When trigonal O$_6$SeSnZn in P312 is calculated with LDA, the volume is 10.6 Å³ per atom.

We ran HSE06 on hexagonal Ta$_2$Sn intermetallic in P6$_3$/mmc (using the Ta$_2$Al cell parameters) (remark: without LO-TO splitting) and found that its top optical phonon is 260 cm⁻¹.

When cubic cesium lithium antimonide (Cs$_2$LiSb) in F$\bar{4}$3m is calculated with MVS (remark: doubtful), the mean electron mass is 0.41 electron masses.

When orthorhombic PbSe$_2$Te$_2$Zn$_3$ in Cmm2 is calculated with HSE06, the energy of formation is -0.57 eV per atom.

When hexagonal tantalum molybdenum nitride (Ta$_3$MoN$_4$) in P$\bar{6}$m2 is calculated with PBEsol, the elastic constant C33 is 810.6 GPa, the elastic constant C44 is 191.9 GPa, the Poisson's ratio (Hill average) is 0.245, the longitudinal speed of sound in a polycrystal is 6.926 km/s, the transverse speed of sound in a polycrystal is 4.025 km/s and the elastic Debye temperature is 608.2 K.

We ran MS2 on monoclinic PbSeTe$_2$Zn$_2$ in Cm and found that its calculated smallest direct gap is 1.718 eV.

When tetragonal Mg$_3$Cu$_2$In intermetallic in P4/mmm (-0.75% isotropic strain within the (001) plane) is calculated with LDA, the density of states within about 0.2 eV of the Fermi level is 0.299 states/eV per atom.

When hexagonal Sr$_2$PdGa$_3$ intermetallic in P$\bar{6}$m2 is calculated with vdW-DF2, the density of states within about 0.4 eV of the Fermi level is 0.635 states/eV per atom.

When rhombohedral AsInOZn in R$\bar{3}$m is calculated with SevenNet-0 (machine-learned potential), the elastic constant C44 is 8.77 GPa, the Poisson's ratio (Hill average) is 0.451, the longitudinal speed of sound in a polycrystal is 3.826 km/s, the transverse speed of sound in a polycrystal is 1.139 km/s and the elastic Debye temperature is 148.7 K.

When δ-WN in P-6m2 (+1.8% shear strain between [1-100] and [11-20]) is calculated with PBEsol (remark: without LO-TO splitting), the top optical phonon is 482 cm⁻¹.

When tetragonal Ni$_3$In intermetallic in I4/mmm is calculated with PBEsol (remark: without LO-TO splitting), the top optical phonon is 261 cm⁻¹.

We ran HSE06+D3 on InGaS3 in Cmc21 (-1.5% biaxial strain in the (010) plane) (remark: doubtful: the cell isn't fully relaxed) and found that its calculated band gap is 3.09 eV. Measurements on unstrained InGaS3 (P61) find a band gap of 2.73 eV (imaging spectroscopic ellipsometry).